Within PBEsol+DMFT, MnPd4CuGa2 in P4/mmm (at 1.5 GPa) is found to have a max. long-lived d moment (PM state) of 3.885 Bohr magnetons and a largest equal-time local magnetic moment of any d shell of 3.985 Bohr magnetons. Na4Y2ScInS8 in C2/m was studied in r2SCAN, where its computed electronic band gap equals 1.68 eV. Pt2Zn in P63/mmc was studied in PET-OMat-S (machine-learned potential) (remark: without LO-TO splitting), where its highest optical phonon frequency at Γ equals 204 cm⁻¹. Within MACE-MPA-0 (machine-learned potential), yttrium bromide in #176 (remark: doubtful: it relaxed to a cell whose proportions differ from the given one's by over 8%) is found to have a stiffness matrix element C11 of -8.10 GPa, a stiffness matrix element C12 of 17.15 GPa, a stiffness matrix element C13 of 10.50 GPa, a stiffness matrix element C33 of 71.01 GPa and a stiffness matrix element C44 of 13.69 GPa. Ni2In in Cmcm (-1.5% uniaxial strain along [100]) was studied in PBEsol, where its density of states N(E) averaged over approximately EF ± 0.2 eV equals 0.713 states/eV per atom, its E_strained − E_unstrained equals 0.564 meV per atom and its uniaxial normal stress (compression negative) equals -0.793 GPa. Within PBEsol, SRO in #74 is found to have a density of states N(E) averaged over approximately EF ± 0.2 eV of 0.493 states/eV per atom, a spin polarisation in the vicinity of the Fermi level of -19.66 % and a maximum local spin moment of 1.223 Bohr magnetons. Measurements on SrRuO3 (Pnma) find an ordered moment of 1.4 μB (for Ru, at a low temperature, by neutron diffraction, on a powder). Within PET-MAD-S 1.6 (machine-learned potential), Cu4Pd in #84 (-2.4% biaxial strain in the (001) plane) is found to have an E_strained − E_unstrained of 6.353 meV per atom and an average in-plane normal stress (+ tensile, − compressive) of -3.893 GPa. Cd2MgP2 in #164 was studied in PBEsol, where its volume equals 20.1 Å^3/atom. Within r2SCAN, TlTaF6 in R-3m is found to have a hole effective mass mh* harmonically averaged over directions of 1.476 mₑ and a median optical transition energy of 8.798 eV. rhombohedral bismuth ferrite in #161 (+2% biaxial strain in the (11-20) plane) was studied in HISS, where its effective mass of electrons equals 1.91 mₑ. Within PBEsol+DMFT, α-VSr2O4 (-1.5% biaxial strain in the (100) plane, other dimensions held) is found to have a max. long-lived d moment (PM state) of 0.673 Bohr magnetons, a largest equal-time local magnetic moment of any d shell of 1.575 Bohr magnetons and a mass enhancement factor of 2.103. Zn4Cd2Se3Te3 in #156 was studied in PET-OMat-S (machine-learned potential), where its volume equals 28.7 Å^3/atom. Within HSE06, PbSr5Se6 in #162 (on the lattice of Sr5PbTe6) is found to have a computed minimum direct energy gap of 3.022 eV. CdCu2SiTe4 in #40 was studied in HSE06, where its volume equals 28.4 Å^3/atom. Within LDA, ZnAg2SiS4 in #7 (remark: doubtful: it includes the strain energy of another functional's geometry) is found to have a formation energy per atom of -0.56 eV per atom. Within SevenNet-l3i5 (machine-learned potential), IrMnP in #189 (remark: without LO-TO splitting) is found to have a highest optical phonon frequency at Γ of 497 cm⁻¹. Within PBEsol, TiZn2Ag4GeS8 in #5 (on the lattice of Ag4Zn2TiGeSe8) is found to have an effective mass of electrons of 0.25 mₑ. Within PET-OMat-S (machine-learned potential), Pt3PdSe8 in #148 (+2.4% biaxial strain in the (0001) plane, other dimensions held) is found to have an E_strained − E_unstrained of 10.66 meV per atom and an average in-plane normal stress (+ tensile, − compressive) of 3.344 GPa. Within rVV10, C28H32CdO9 in #5 (at 3 GPa) is found to have a computed minimum direct energy gap of 2.648 eV. Ru2RhNi2Ti5 in R-3m was studied in SevenNet-l3i5 (machine-learned potential), where its volume equals 14.5 Å^3/atom. Sc3As2Se in #164 was studied in MS-B86bl, where its density of states N(E) averaged over approximately EF ± 0.2 eV equals 0.277 states/eV per atom. Within r2SCAN, Ga3B3As4P2 in #156 is found to have a hole effective mass mh* harmonically averaged over directions of 0.246 mₑ. InCo2Mn in #225 was studied in optB88-vdW, where its volume equals 13.2 Å^3/atom. Within r2SCAN, SnPb2MgS4 in #12 is found to have a hole effective mass mh* harmonically averaged over directions of 0.265 mₑ, a polycrystalline shear modulus in the Voigt-Reuss-Hill approximation of 31.17 GPa, an E_VRH of 79.03 GPa, a Poisson's ratio νH in the Hill approximation of 0.268 and a vL (polycrystal) of 4.069 km s⁻¹.